DFT results

LAK run on tetragonal Ga2PN (P-4m2) finished: volume = 16.0 Å^3/atom
PBE run on monoclinic Al2ScInO6 (P2_1/c), (001) slab, film 5.1 angstroms in thickness finished: surface formation energy = 0.92 J/m²
PBE run on RuNiAl6 (P-6m2), (11-20) surface, 6.3 Å film finished: near-Fermi-level density of states (DOS, window half-width ≈ 0.2 eV) = 0.317 states/eV per atom
r2SCAN run on BPS4 (I-4), (100) surface, 5.3 Å film finished: ionisation energy = 6.11 eV
SCAN run on monoclinic Ni2PdPtGe4 (Pm) finished: near-Fermi-level density of states (DOS, window half-width ≈ 0.4 eV) = 0.281 states/eV per atom
HSE06@PBE run on rhombohedral MoSTe (R3m), sheet, 1L finished: calculated Eg^dir = 2.099 eV
vdW-DF run on rhombohedral BiI3, sheet, 1L finished: ionisation energy = 6.53 eV [lab value: BiI3 (R-3): ionisation energy 6.3 eV (film, ultraviolet photoelectron spectroscopy)]
PBEsol+D3(BJ) run on trigonal GaIn2SeS3 (P3m1), sheet, number of layers: 2 finished: near-Fermi-level density of states (DOS, window half-width ≈ 0.2 eV) = 0.411 states/eV per atom
LDA run on trigonal ZnCdS2 (P3m1), (11-20) slab, film 8.0 angstroms in thickness finished: ionisation energy = 6.36 eV
PBE+D4+U run on tetragonal CuLaOSe (P4/nmm), (100) slab, film 6.0 angstroms in thickness (remark: doubtful: it includes the strain energy of another functional's geometry) finished: surface formation energy = 1.07 J/m²
HSE06 run on YScInN3 (Imm2) finished: calculated band gap = 2.29 eV
r2SCAN run on zinc-blende FeN (F-43m), (110) surface, 7.4 Å film (remark: doubtful) finished: calculated band gap = 0.00 eV